Simulation summary

We ran DFT (PBE) on InLiSe [P4/mmm] and found that its ΔE_f is -0.51 eV per atom.

We ran PBE+D3(BJ) on TiSSe [P3m1, #156] (fixed HfSSe cell) and found that its elastic stiffness coefficient c33 is 11.50 GPa and its elastic stiffness coefficient c44 is 8.63 GPa.

As measured, InN (F-43m) has a highest zone-centre phonon of 457 cm⁻¹ (film, Raman scattering). When InN [F-43m] is calculated with DFT (PBE) (remark: without LO-TO splitting), the highest phonon wavenumber at q = 0 (without LO–TO splitting) is 436 1/cm.

Experiment gives unstrained LiGaO2 (Pna21) a volume of 10.75 Å³/atom (diffraction). When α-LiGaO2 [R-3m, #166] (+2.4% [11-20] uniaxial strain) is calculated with PBEsol+D3(BJ), the volume per atom is 9.0 Å³/atom.

As measured, Cu2S (phase not stated) has a Debye temperature of 145 K. When Cu2S [Pn-3m, #224] is calculated with r2SCAN meta-GGA, the polycrystalline Poisson's ratio ν (Hill average) is 0.488, the polycrystalline longitudinal sound velocity is 4.082 km s⁻¹, the S-wave velocity of the polycrystalline material is 0.614 km s⁻¹ and the Debye temperature from elastic constants is 77.48 K.

We ran DFT (PBE) on KLaRu2O6 [P4/mmm] (+2.25% shear strain between [100] and [001]) and found that its density of states within about 0.2 eV of the Fermi energy is 0.703 states/eV per atom, its energy relative to the unstrained structure is 1.323 meV atom⁻¹ and its τ is 1.522 GPa.

When MnFePd6 [P4/mmm, #123] is calculated with MS2, the calculated VBM–CBM gap is 0.00 eV.

When ordered TiGa0.5Al0.5 [Pmmm, #47] is calculated with DFT (PBE) (remark: without LO-TO splitting), the highest phonon wavenumber at q = 0 (without LO–TO splitting) is 309 1/cm.